Simulation summary

Zn$_6$SSe$_2$Te$_3$ (P3m1, no. 156) / PBE0 / theoretical smallest direct gap 2.161 eV
Cd4SSe2Te (P3m1), +2% biaxial strain in the (0001) plane / HSE06 / theoretical smallest direct gap 0.779 eV
cubic BaSnO3 (Pm-3m), -1% uniaxial strain along [001] / PBE / theoretical smallest direct gap 0.898 eV; vs lab value: unstrained BaSnO3 (cubic perovskite, Pm-3m): smallest direct gap = 3.1 eV (single crystal, optical transmission)
stishovite (silica) / PBE+D3 / theoretical smallest direct gap 5.058 eV; vs lab value: optical gap = 8.75 eV (single crystal, 290 K, optical absorption threshold)
ordered Ge$_{0.5}$Si$_{0.5}$O$_2$ (C222$_1$, no. 20), +1% (010) biaxial strain / HSE06+D3(BJ) / theoretical smallest direct gap 6.302 eV
AlBN$_2$ (P$\bar{4}$m2, no. 115), +2% (110) biaxial strain, out-of-plane dimension fixed / PBE / theoretical smallest direct gap 3.058 eV
wurtzite aluminum phosphide (P6$_3$mc, no. 186) / HSE06@PBE / theoretical smallest direct gap 3.154 eV; vs lab value: AlP (F-43m): smallest direct gap = 3.56 eV (300 K)
ordered Mg$_{0.5}$Zn$_{0.5}$Cl$_2$ (P$\bar{4}$m2, no. 115), -1% uniaxial strain parallel to [110] / HSE06@PBE / theoretical smallest direct gap 5.638 eV
WZ indium phosphide / GW (G0W0@PBE) / theoretical smallest direct gap 1.373 eV; vs lab value: InP (P63mc): band gap = 1.42 eV (nanostructure, 300 K, photoluminescence)
ordered Si$_{0.5}$Ge$_{0.125}$Sn$_{0.375}$ (Cm, no. 8) / HSE06 / theoretical smallest direct gap 0.618 eV
MgZn$_5$S$_4$Te$_2$ (P3m1, no. 156), +1.5% (0001) biaxial strain / HSE06@PBE / theoretical smallest direct gap 1.103 eV
wurtzite copper(I) chloride (P6$_3$mc, no. 186) / r2SCAN0 / theoretical smallest direct gap 3.327 eV; vs lab value: CuCl (F-43m): band gap = 3.39 eV (2 K)
LiAgO (F$\bar{4}$3m, no. 216) / HSE06 / theoretical smallest direct gap 0.175 eV
InGaSSe (P3m1, no. 156) / LDA / theoretical smallest direct gap 0.467 eV
ordered Si$_{0.5}$Ge$_{0.5}$ (Imm2, no. 44) / HSE06@PBE / theoretical smallest direct gap 1.723 eV
B20 RuGe, -2% (111) biaxial strain / PBE (remark: doubtful: the gap is so narrow that the bands may be crossed or inverted) / theoretical smallest direct gap 0.191 eV; vs lab value: unstrained RuGe (B20 cubic, P213): band gap = 0.15 eV (ceramic, electrical resistivity)